Simulation summary

## C$_{22}$H$_{12}$S$_{2}$ (space group P2$_{1}$)
rVV10 results
atomic volume: 10.2 Å³ per atom
experiment: volume = 10.66 Å³/atom (293 K, diffraction)

## Au4Zn2Al (space group I4/mmm), +0.8% biaxial strain in the (001) plane
PBEsol results
atomic volume: 16.8 Å³ per atom